DFT results

1. BaSrZnMoO6 (F-43m, No. 216): TM theoretical minimum direct energy gap 2.350 eV
2. Cs2TeCl4I2 (I4/mmm), at 3 GPa: r²SCAN+rVV10 theoretical minimum direct energy gap 1.892 eV
3. AlBiO3 (C2/m): evGW0@r²SCAN theoretical minimum direct energy gap 4.741 eV
4. boron nitride (Fmm2, No. 42): rVV10 theoretical minimum direct energy gap 4.529 eV; vs experiment: BN (hexagonal (layered), P63/mmc): smallest direct gap = 6.42 eV (film, 300 K, photocurrent excitation spectroscopy)
5. SrMg3O4 (Cmmm), on the lattice of CaMg3O4: LDA theoretical minimum direct energy gap 3.972 eV
6. SnGeSi4 (Cm, No. 8): HSE06 theoretical minimum direct energy gap 1.177 eV, hole effective mass (harmonic mean over directions) 0.178 m_e
7. GaAl2N3 (P-3m1, No. 164), +2% uniaxial strain along [11-20]: LDA theoretical minimum direct energy gap 3.979 eV; vs experiment: GaAl2N3 (alloy, P63mc): band gap = 4.87 eV (film, optical transmittance and reflectance)
8. aluminum niobate (F-43m, No. 216): LC-ωPBE theoretical minimum direct energy gap 11.96 eV